DFT results

r²SCAN+rVV10 run on Sm(CO3)(OH) (space group P212121) finished: density = 5.24 g/cm³, energy above competing phases = -33 meV/atom
r²SCANh run on ordered ZnSe0.5S0.5 (space group P-4m2) finished: volume = 21.1 Å³ per atom
DFT-r2SCAN run on Hf2Cd (space group I4/mmm) finished: bulk modulus = 94 GPa
r²SCAN+U run on Mn5O8 (space group C2/m) finished: magnetisation = 0.00 T, lead of parallel spins over the best other order = -1 meV per magnetic atom
DFT-r2SCAN run on Nb2CoGa3 (space group P6_3/mmc) finished: root-mean-square Fermi velocity = 2.29 10⁵ m/s, plasma frequency along a = 2.31 eV, plasma frequency along b = 2.31 eV, plasma frequency along c = 1.45 eV
anisotropic Eliashberg theory in r²SCAN run on Hf3BN2 (space group Immm) finished: superconducting temperature by anisotropic Eliashberg theory in r2SCAN = 0.7 K
DFT-r2SCAN run on Pd3Bi2S2 (space group I2_13) finished: volume = 21.1 Å³ per atom
DFT-r2SCAN run on monoclinic AlNbO4 (remark: without LO-TO splitting) finished: highest zone-center phonon frequency = 935 cm⁻¹
r²SCAN, harmonic run on Ba2SnS4 (space group P2_1/c) finished: lowest optical phonon at Γ (negative if imaginary) by r2SCAN = 29 cm⁻¹, highest phonon at Γ without the LO shift by r2SCAN = 379 cm⁻¹, lowest phonon among the waves that double the cell (negative if imaginary) by r2SCAN = 16 cm⁻¹, most imaginary phonon (negative, or 0 if there is none) by r2SCAN = 0 cm⁻¹, top of the phonon spectrum by r2SCAN = 383 cm⁻¹, mean phonon frequency by r2SCAN = 160 cm⁻¹
Meep, on r²SCAN run on Sc3Se3S (space group Cm) finished: wire-grid extinction ratio at 365 nm = 18.6 dB, wire-grid transmittance at 365 nm = 70 %
DFT-r2SCAN run on zinc-blende CoO (space group F-43m) finished: net magnetic moment = 0.00 μB per atom
r²SCAN+U run on HoCrTeO6 (space group P-31c) finished: shear modulus = 84 GPa, Young's modulus = 216 GPa
DFT-r2SCAN run on Ti3O3N2 (space group Cmcm) finished: net magnetic moment = 0.00 μB per atom
DFT-r2SCAN run on Co2FeSn (space group Pmn2_1) finished: formation energy = 0.14 eV per atom
HSE06 with spin-orbit coupling where it matters, over all directions run on TlSnI3 (space group Cmcm) finished: mean electron effective mass = 0.35 electron masses
DFT-r2SCAN run on LiTaO2 (space group P6_3/mmc) finished: net magnetic moment = 0.00 μB per atom
DFT-r2SCAN run on LiGe3SbTe5(0001) surface (space group R3m) finished: surface energy = 0.28 J/m²
r²SCAN+U run on Fe2Ga2Sb2O9 (space group Pbam) finished: formation energy = -1.77 eV per atom
DFT-r2SCAN run on TbTiO3F (space group P21/c) finished: volume = 11.9 Å³ per atom
r²SCAN+rVV10 run on GaAsS3 (space group Cmc21), (010) surface finished: surface energy = 0.14 J/m²
DFT-r2SCAN run on cubic NiP2 (space group Pa-3) finished: volume = 13.4 Å³ per atom [expt.: NiP2 (C2/c): volume = 14.50 Å³/atom (diffraction)]
DFT-HSE06 run on orthorhombic MgSiN2 (space group Pna2_1) finished: theoretical band gap = 5.55 eV [expt.: band gap = 5.6 eV (X-ray emission and absorption)]
Boltzmann equation in r²SCAN run on LiInSe2 (space group Pna2_1) finished: share of the lattice thermal conductivity that is tunnelling between modes at 300 K by the Boltzmann equation in r2SCAN = 1.59 %, ratio of the best direction's lattice thermal conductivity to the worst's at 300 K by the Boltzmann equation in r2SCAN = 1.26, lattice thermal conductivity in its worst direction at 300 K by the Boltzmann equation in r2SCAN = 4.92 W/(m K), mean width of the phonons, as a share of their frequency, at 300 K by the Boltzmann equation in r2SCAN = 1.31 %, mean lattice thermal conductivity in r2SCAN at 300 K = 5.39 W/(m K) [expt.: thermal conductivity = 4.9 W/(m K) (295 K)]
DFT-r2SCAN run on Li4TiS4 (space group I-42m) finished: electronic permittivity by r2SCAN = 3.91
DFT-r2SCAN run on Y4CI5 (space group C2/m) finished: width of the clear window above the lowest plasmon = 0.00 eV, width of the hyperbolic range of photon energy = 0.49 eV, chroma C* = 12, lightness L* = 54, redness a* = 6, yellowness b* = 10
r²SCAN+U with independent particles and r²SCAN+U's gap, at long wavelengths run on HfV2O6 (space group Pbcn) finished: long-wave birefringence by independent particles = 0.325, long-wave refractive index by independent particles = 2.71
r²SCAN+rVV10 run on Co3Ni13 (space group Im-3m) finished: volume = 10.4 Å³ per atom
DFT-HSE06 run on SrSeO4 (space group I4_1/a) finished: theoretical least direct gap = 6.00 eV
DFT-r2SCAN run on Cu2MgSiS4 (space group Pmn21) finished: density = 3.43 g/cm³, energy above competing phases = 2 meV/atom, cohesive energy = 4.09 eV/atom [expt.: density = 3.392 g/cm³ (orthorhombic, from X-ray cell)]
r²SCAN, with a whole hole run on RbBS2 (space group R-3c), element: S, hole: whole finished: first inflection of the S K edge with a whole hole = 2470.4 eV, first peak of the S K edge with a whole hole = 2474.0 eV, cross-section at the first peak of the S K edge with a whole hole = 0.167 Mb, tallest peak of the S K edge with a whole hole = 2474.0 eV
Eliashberg theory (on r²SCAN's linear response, with PBEsol's spin-orbit correction) run on Ta2Nb3Mo2 (space group I4mm), spin-orbit: if heavy finished: coherence length without defects in r2SCAN, with any correction for spin-orbit coupling = 85 nm, spread of the superconducting gap over the Fermi surface in r2SCAN, with any correction for spin-orbit coupling = 43 %, product of λ and the phonons' mean square energy in r2SCAN, with any correction for spin-orbit coupling = 256 meV²
DFT-r2SCAN run on NdCu3Fe4O12 (space group Im-3) finished: formation energy = -1.59 eV per atom